Calculated properties

formula & symmetry & system & theory & remark & result & observed \\
\hline
LaIr2Si2 & P4/nmm & - & DFT (r2SCAN) & - & compression modulus 176 GPa & - \\
tetragonal Ac$_{5}$SnTe$_{4}$ & I4/m, No. 87 & - & DFT (r2SCAN) & - & heat of formation -1.65 eV per atom & - \\
orthorhombic Ca$_{3}$In$_{2}$O$_{6}$ & Pmc2$_{1}$, No. 26 & - & DFT (r2SCAN) & - & calculated direct band gap 2.83 eV & - \\
andalusite-type Al$_{2}$GeO$_{5}$(011) & - & - & DFT (r2SCAN) & - & VBM depth below vacuum 7.80 eV & - \\
orthorhombic triniobium aluminide & Cmcm, No. 63 & - & DFT (r2SCAN) & - & net magnetic moment μ 0.00 Bohr magnetons per atom & - \\
rhombohedral InScSe$_{2}$ & R$\bar{3}$m, No. 166 & Sb incorporated on the Se sublattice & a hydrogen-like model (on r2SCAN+rVV10's band mass) & a hydrogen-like estimate & acceptor transition level relative to the valence band maximum 0.00 eV; ionization energy of the deepest defect level, measured from the nearer band edge 0.00 eV & - \\
cubic ordered Sr$_{0.25}$Ca$_{0.75}$O & Pm$\bar{3}$m, No. 221 & neutral vacancy on the O sublattice & r2SCAN with the RPA's correction & - & energy to create a vacancy of the most electronegative constituent (RPA-corrected) 7.14 eV & - \\
orthorhombic Si$_{3}$Y$_{4}$Zn & Pmm2, No. 25 & Al interstitial defect & DFT (r2SCAN) & with one Zn atom pushed out of its site & single-Al insertion potential -0.35 V; excess volume of the cell with one added Al atom over the pristine cell 16.2 Å³ & - \\
orthorhombic AsGaMg$_{2}$N$_{4}$ & Pmn2$_{1}$, No. 31 & - & a calculation of effective masses (r2SCAN on HSE06's structure, without spin-orbit coupling) & - & electron density-of-states effective mass 0.25 m_0; m*$_{DOS}$,h 5.54 m_0; average hole effective mass 1.85 m_0; closest approach in energy of the next band to the lowest conduction band in the vicinity of the CBM 1.70 eV; electron effective mass in the lightest direction 0.19 m_0; electron effective mass in the heaviest direction 0.30 m_0 & - \\
orthorhombic S$_{2}$SbY$_{4}$(001) & Cmcm, No. 63 & - & r2SCAN+rVV10 & - & surface energy 1.18 J/m² & - \\
Zr4Rh2N & Fd-3m & - & DFT (r2SCAN) & - & particle elongation (Gibbs–Wulff construction) 1; flatness of the equilibrium crystal habit 1; area-weighted mean surface energy from the Wulff construction 2.076 J/m²; nanoparticle formation energy (size 5 nm) -0.839 eV per atom; sphericity (Wulff construction) 0.99 & - \\
orthorhombic calcium tetraborate & Pmn2$_{1}$, No. 31 & - & a calculation of effective masses (r2SCAN on HSE06's structure, without spin-orbit coupling) & - & electron density-of-states effective mass 2.21 m_0; m*$_{DOS}$,h 7.64 m_0; average hole effective mass 4.23 m_0; closest approach in energy of the next band to the lowest conduction band in the vicinity of the CBM 0.23 eV; electron effective mass in the lightest direction 1.52 m_0; electron effective mass in the heaviest direction 4.22 m_0 & - \\
Mg2Nb2VO8 & C2/c & - & DFT (r2SCAN) & - & largest local moment 2.05 μ_B; spontaneous magnetization 0.00 T; energetic preference for ferromagnetism over the lowest-lying alternative ordering -50 meV per magnetic atom & - \\
monoclinic Hf$_{3}$Te$_{4}$ & C2/m, No. 12 & - & DFT (r2SCAN) & - & compression modulus 66 GPa & - \\
monoclinic ordered Ga$_{0.75}$Al$_{0.25}$N & Pm, No. 6 & - & r2SCAN+rVV10 & - & ρ$_{calc}$ 5.48 g/cm³; energy above the convex hull of competing phases 4 meV atom⁻¹; E$_{coh}$ 4.95 eV per atom & - \\
perovskite praseodymium scandate & - & - & the study of doping limits (r2SCAN, against HSE06's band edges) & - & n-type doping limit below the CBM 0.58 eV; p-type pinning energy relative to the VBM 0.75 eV & - \\
Cu8Mg4Ge4NTe15 & Cm & (100) surface & DFT (r2SCAN) & - & surface energy 0.38 J/m² & - \\
tetragonal GaYZr & I4/mmm, No. 139 & - & DFT-PBEsol & - & net magnetic moment μ 0.00 Bohr magnetons per atom & - \\
TlSb15Br48 & Cm & (111) surface & r2SCAN+rVV10 & - & surface energy 0.16 J/m² & - \\
Ce4AsS3 & I4/mmm & - & r2SCAN+rVV10 & - & particle elongation (Gibbs–Wulff construction) 1.05; flatness of the equilibrium crystal habit 1; area-weighted mean surface energy from the Wulff construction 0.94 J/m²; nanoparticle formation energy (size 5 nm) -1.989 eV per atom; sphericity (Wulff construction) 0.84; area fraction of {001} facets in the Wulff shape 25 % & - \\
rhombohedral SbSe$_{2}$(0001) & R$\bar{3}$m, No. 166 & - & r2SCAN+D4 & - & surface energy 0.17 J/m² & - \\
Gd3InN & Pm-3m & face: (1 1 1) & r2SCAN+rVV10, with faces that a learned potential relaxed and DFT didn't & - & 5 nm particle formation energy from slabs optimized with a machine learning potential rather than DFT -0.858 eV per atom & - \\
tetragonal AgAs$_{2}$In$_{3}$Se$_{2}$ & P$\bar{4}$m2, No. 115 & - & r2SCAN+rVV10 & - & E$_{form}$ of the lowest-energy stoichiometric antisite pair 0.57 eV & - \\
tetragonal Cd$_{8}$Cu$_{4}$Na & I4/mmm, No. 139 & - & r2SCAN+rVV10 & - & V/N 18.0 Å³ per atom & - \\
tetragonal Cu$_{8}$Mn(301) & I4/mmm, No. 139 & - & DFT (r2SCAN) & - & H adsorption energy (r2SCAN) -0.42 eV; N adsorption energy (r2SCAN) 0.45 eV; hydrogen adsorption energy minus nitrogen adsorption energy with the r2SCAN meta-GGA functional -0.871 eV & - \\
tetragonal thallium gallium diselenide & I4/mcm, No. 140 & - & r2SCANh & - & V/N 26.6 Å³ per atom & volume = 26.01 Å³/atom (diffraction) \\
monoclinic Ga$_{2}$Se$_{2}$Te & Cc, No. 9 & - & hybrid DFT (HSE06) & - & calculated direct band gap 1.33 eV; bandgap calculated with spin–orbit coupling (SOC) 1.27 eV & - \\
CuRuO4 & P21/c & - & DFT (r2SCAN) & - & largest local moment 0.75 μ_B; spontaneous magnetization 0.00 T; magnitude of the spin polarization at the Fermi level 0.00 %; energetic preference for ferromagnetism over the lowest-lying alternative ordering -30 meV per magnetic atom & - \\
orthorhombic CuIn$_{5}$Rh$_{6}$(132) & Cmmm, No. 65 & - & DFT (r2SCAN) & - & work function φ 4.59 eV & - \\
CrB-type yttrium monosilicide & Cmcm, No. 63 & - & DFT (r2SCAN) & - & ρ$_{calc}$ 4.47 g/cm³; energy above the convex hull of competing phases -77 meV atom⁻¹; E$_{coh}$ 5.29 eV per atom; density of states at the Fermi level 0.48 per eV per atom & density = 4.53 g/cm³ (X-ray) \\
BiSb3Se6 & P21/m & (103) surface & r2SCAN+rVV10 & - & surface energy 0.29 J/m² & - \\
orthorhombic potassium pentachloronitrosylruthenate(II) & Pnma, No. 62 & - & r2SCAN+rVV10 & - & V/N 22.9 Å³ per atom & volume = 23.17 Å³/atom (100 K, diffraction) \\